HSE06@PBE gives In2Ga2AlAs5 (Cm) (+1.5% uniaxial strain along [001]) a calculated minimum direct energy gap of 0.808 eV.
DFT-HSE06 predicts that Sc3AlGaN5 (Imm2) has a calculated minimum direct energy gap of 2.206 eV.
PBE0@PBE gives SnWO5 (Cm) a calculated minimum direct energy gap of 4.824 eV.
PW91 predicts that Ca2OI2 (Cmmm) has a calculated minimum direct energy gap of 2.169 eV.
PBE0+D3(BJ)-ATM gives LaYAl2O6 (R32) a calculated minimum direct energy gap of 6.949 eV.
DFT (LDA) predicts that silica (C2/c) (remark: doubtful: it relaxed to a cell whose proportions differ from the given one's by over 8%) has a calculated minimum direct energy gap of 6.205 eV. As measured, SiO2 (P42/mnm) has an optical gap of 8.75 eV (single crystal, 290 K, optical absorption threshold).
r2SCAN+rVV10 predicts that Cs2HfCl6 (Fm-3m) has a calculated minimum direct energy gap of 4.659 eV. Measurements on it find an optical gap of 5.6 eV (powder, photoluminescence excitation maximum of the intrinsic 375 nm emission).
GW (G₀W₀@PBE) predicts that zinc chloride (R-3m) has a calculated minimum direct energy gap of 6.372 eV.
DFT-PBEsol predicts that Sr2InNbS6 (Pmm2) has a calculated minimum direct energy gap of 1.111 eV.
DFT-HSE06 gives InAlSb2 (I-42d) (+1% biaxial strain in the (001) plane) a calculated minimum direct energy gap of 1.089 eV.
DFT-PBEsol gives ScTaO4 (P21) (+3% biaxial strain in the (100) plane) a calculated minimum direct energy gap of 3.183 eV.
DFT-r2SCAN gives Al3P2Sb (P3m1) a calculated minimum direct energy gap of 1.183 eV.
DFT (LDA) gives tin monoxide (Pmn21) (+1% biaxial strain in the (010) plane, other dimensions held) a calculated minimum direct energy gap of 1.934 eV. In the lab, unstrained SnO (P4/nmm) shows a smallest direct gap of 2.27 eV.
HSE06@PBE predicts that SnGe6Si3 (Cm) (+1.2% uniaxial strain along [100]) (remark: doubtful: the step to a band edge, which was taken from another method's bands, may not hold here) has a calculated minimum direct energy gap of 0.947 eV.
revPBE+D3(BJ) predicts that Mg2SSe (P3m1) has a calculated minimum direct energy gap of 3.154 eV.
DFT-PBE predicts that Ag2TaNbO6 (Fm-3m) has a calculated minimum direct energy gap of 1.767 eV.